Simulation summary

Ba<sub>3</sub>Si<sub>6</sub>O<sub>12</sub>N<sub>2</sub> (P-3) by r²SCAN0 -> V/N 13.7 Å3/atom
CoNi4Sb4Te (Cmcm) by DFT-r2SCAN -> V/N 17.4 Å3/atom
CaPbV2O8 (C2/m) by r²SCAN+U -> V/N 14.8 Å3/atom
zinc metaarsenite (P4<sub>2</sub>/mbc) by DFT-r2SCAN -> V/N 14.3 Å3/atom [observed: ZnAs2O4 (P21/c): volume 14.33 Å³/atom (diffraction)]
Sr<sub>3</sub>Mg<sub>4</sub>Be<sub>2</sub>N<sub>6</sub> (C2/m) by DFT-r2SCAN -> V/N 13.0 Å3/atom
La<sub>4</sub>Zn<sub>2</sub>O (I4/mmm) by DFT-r2SCAN -> V/N 27.0 Å3/atom
Na<sub>2</sub>Ni<sub>4</sub>CuSn<sub>3</sub> (I4/mmm) by r²SCAN+rVV10 -> V/N 17.4 Å3/atom
Pt<sub>2</sub>CuGa (P4/mmm) by DFT-r2SCAN -> V/N 14.0 Å3/atom
In<sub>3</sub>Al<sub>2</sub>F<sub>9</sub> (P6<sub>3</sub>/m) by r²SCAN+rVV10 -> V/N 19.8 Å3/atom
CaPd3Se4 (Pm-3n) by DFT-r2SCAN -> V/N 21.4 Å3/atom
LaCo12B6 (R-3m) by DFT-r2SCAN -> V/N 10.0 Å3/atom
K<sub>3</sub>ScTe<sub>3</sub> (C2/m) by r²SCAN+rVV10 -> V/N 40.9 Å3/atom
barium metaniobate (Fd-3m) by DFT-r2SCAN -> V/N 15.3 Å3/atom [observed: BaNb2O6 (P21/c): volume 13.86 Å³/atom (diffraction)]
Li<sub>2</sub>C<sub>5</sub>O<sub>5</sub>·2H<sub>2</sub>O (C2/c) by r²SCAN+rVV10 -> V/N 9.6 Å3/atom [observed: volume 10.04 Å³/atom (293 K, diffraction)]
triiron tetraselenide (C2/m) by DFT-r2SCAN -> V/N 20.1 Å3/atom [observed: volume 17.70 Å³/atom (diffraction)]
YNi<sub>2</sub>Cu<sub>3</sub> (P6/mmm) by DFT-r2SCAN -> V/N 13.9 Å3/atom
Ag<sub>12</sub>RhWO<sub>8</sub>(PO<sub>4</sub>)<sub>2</sub> (F23) by DFT-r2SCAN -> V/N 14.4 Å3/atom
CaPt<sub>8</sub> (I4/mmm) by DFT-r2SCAN -> V/N 15.9 Å3/atom
TaNb<sub>2</sub>AuC<sub>2</sub>S (R3m) by DFT-PBEsol -> V/N 13.8 Å3/atom
Sc<sub>4</sub>Hf<sub>2</sub>Ta<sub>4</sub>SnC<sub>8</sub> (P2/m) by DFT-r2SCAN -> V/N 14.2 Å3/atom
Ti<sub>4</sub>VN<sub>5</sub> (I4/m) by DFT-r2SCAN -> V/N 9.4 Å3/atom
MgHgO<sub>2</sub> (R-3m) by r²SCAN+rVV10 -> V/N 13.1 Å3/atom
Lu2YC (P63mc) by r²SCAN+D4 -> V/N 23.5 Å3/atom
RbAgIn<sub>2</sub>O<sub>4</sub> (P6<sub>3</sub>/mmc) by DFT-r2SCAN -> V/N 15.2 Å3/atom